First-principles data

Within r²SCAN, In1 Ni2 Sn1 in P4/mmm, #123 is found to have a calculated band gap E_g of 0.00 eV.
Within DFT-LDA, Al1 O2 S1 Sb1 in P4mm, #99 is found to have a heat of formation of -1.80 eV/atom.
Within HSE12s, C1 Si2 Ti6 in P-62m, #189 is found to have an electronic DOS in a window of about ±0.2 eV centered on the Fermi energy of 0.288 states/eV per atom.
CuSiP2 in I-42d was studied in HSE, where its min. optical phonon freq. at Γ (imag. as negative) equals 99.19 cm⁻¹.
Within r2SCAN+D3(BJ)-ATM, Ba1 O3 Sn1 in R-3, #148 is found to have a cell volume per atom of 16.1 Å³/atom. In the lab, Ba1 O3 Sn1 (Pm-3m) shows a volume of 13.87 Å³/atom (diffraction).
Within DFT-LDA, ordered GaP0.5Sb0.5 in R3m, #160 (-2.4% equibiaxial strain in (0001)) is found to have an E_strained − E_unstrained of 13.38 meV per atom and an average of the two in-plane principal stresses (tension taken as positive) of -3.892 GPa.
Within HSE, ordered CuSn0.5Si0.5O3 in Pmm2, #25 (under +2.25% shear between [100] and [010]) (remark: not the ground state) is found to have a net magnetic moment μ of 0.20 μB/atom.
In1 P1 S2 Se2 in C2, #5 was studied in r²SCAN, where its ε_s equals 9.0.
Within GGA-PBEsol, Zr2Co2Cu in Immm is found to have a heat of formation of -0.30 eV/atom.
Al1 Cu1 In1 Li1 Se4 in I-4, #82 was studied in GGA-PBEsol, where its electron effective mass equals 0.15 m₀.
Ca2In3Sn in Cm was studied in GGA-PBEsol, where its cell volume per atom equals 26.8 Å³/atom.
Within EAM (force field), Al4 Cu1 Mg1 in C2/m, #12 (lattice fixed to that of MgAgAl4) is found to have a min. optical phonon freq. at Γ (imag. as negative) of 65.15 cm⁻¹.
C2 Hf3 in R-3m, #166 was studied in MACE-MPA-0 (machine-learned potential), where its cell volume per atom equals 15.0 Å³/atom.
Within PET-OMat-S (machine-learned potential), Br1 F6 Rb1 in R-3m, #166 (+3% biaxial strain in (10-10), no Poisson relaxation) is found to have an E_strained − E_unstrained of 2.840 meV per atom and an average of the two in-plane principal stresses (tension taken as positive) of 0.757 GPa.
Within HSE, As2 Eu1 I1 O4 in P4/mmm, #123 is found to have a heat of formation of -1.42 eV/atom.
Within r²SCAN, GaAlB2P4 in Pm (-2.4% biaxial strain in the (100) plane) is found to have an E_strained − E_unstrained of 16.64 meV per atom and an average of the two in-plane principal stresses (tension taken as positive) of -7.227 GPa.